Formula	Space group	Case	experiment	Theory	Remark	Volume [Å³/atom]
CN2OS2	P212121	-	-	rev-vdW-DF2	-	17.2
La4AgAuGe4	Cm	-	-	GGA-PBEsol	-	24.2
VNO5	P4/nmm	-	-	r2SCAN+D3(BJ)	-	10.1
SmAgO2	R-3m	-	-	GGA-PBEsol	-	17.1
Au2GaSn2	Cmc2_1	-2.4% uniaxial strain along [010]	-	HSE12s	-	24.1
Co8Ag	I4/mmm	-	-	PET-OMat-S (machine-learned potential)	-	11.8
MnCr2GeSe6	R3	-	-	MACE-MPA-0 (machine-learned potential)	-	21.1
Cd6S2Se3Te	Pm	-0.8% uniaxial strain along [001]	-	GGA-PBEsol	-	27.9
AlGa	Cmcm	-	-	GGA-PBEsol	-	18.0
CsTlTaCl6	P3m1	-1.5% biaxial strain in the (0001) plane	-	r2SCAN-L	-	27.8
Sr2IrO4	I4/mmm	-	Sr2IrO4 (I41/acd): volume = 13.89 Å³/atom (diffraction)	r2SCAN+D3(BJ)	-	13.7
Ca6SnSiO2	P4/mmm	-	-	SevenNet-l3i5 (machine-learned potential)	-	21.9
Au2In2Sb	P3m1	-	-	GGA-PBEsol	-	23.8
Ca8Ir	Fm-3m	-	-	r²SCAN	-	39.3
SnSi2	P3m1	-	-	SCAN	-	24.5
Ca10N4SeS3	P1	-	-	PET-OMAD-S (machine-learned potential)	-	20.4
PbHgSe2	P4/mmm	-	-	MS-B86bl	-	26.6
N	P6_3/mmc	-	-	rev-vdW-DF2	doubtful: two programs disagree under rev-vdW-DF2	22.0
CdZn4O5	I4/mmm	-2% biaxial strain in the (001) plane	-	MACE-MPA-0 (machine-learned potential)	-	10.8
As2S2Se	Pnnm	-	-	PET-OMAD-S+D3(BJ) (machine-learned potential)	doubtful	20.1
Zr3Co2Cu	P4/mmm	-	-	EAM (force field)	-	16.1
Li2ZnGeS4	C2	-	Li2ZnGeS4 (Pc): volume = 19.84 Å³/atom (296 K, diffraction)	GGA-PBEsol	-	19.7
MoIr3	P6_3/mmc	-	volume = 14.29 Å³/atom (diffraction)	r2SCAN-L	-	14.7
MnCo2Al4	R-3m	-	-	r²SCAN	-	13.2
Bi2SbTe3	P-3m1	-4.5% uniaxial strain along [0001]	-	rev-vdW-DF2	-	33.4
Pb	Pm-3n	-	Pb (Fm-3m): volume = 30.32 Å³/atom (diffraction)	r²SCAN	-	31.9
C14H8AuBi6O2	P-1	at 3 GPa	-	r2SCAN+D3(BJ)	-	13.1
Zr8Cr	I4/mmm	-	-	PET-OMat-S (machine-learned potential)	-	21.7
CsKMnCl4Br2	I-4m2	-	-	PET-OMat-S (machine-learned potential)	-	31.4
1T-ZrSe2	-	at 0.5 GPa	-	LDA	-	23.1
NaLi2AcP2	P-3m1	-	-	r²SCAN	-	20.3
Mg2SnGe2O8	C2/m	-	-	r²SCAN	-	10.9